Sc2Ti8C9 (space group C2/m) by r²SCAN -> mass per unit volume 4.54 g/cm3, energy relative to the most stable decomposition products 10 meV atom⁻¹, cohesive energy 6.91 eV per atom, DOS(EF) 0.16 per eV per atom
Sn₅Cu₃Pt₂Hf₂Sc₃ (space group C2, No. 5) by r²SCAN -> volume 20.5 Å^3/atom
Bi₂Sn₈CdIr₉ (space group P3̄m1, No. 164) by r²SCAN -> volume 20.7 Å^3/atom
nickel(II) telluride (NiTe) (space group Cmcm, No. 63) by r²SCAN -> volume 19.5 Å^3/atom [measured: NiTe (P63/mmc): volume 18.45 Å³/atom (diffraction)]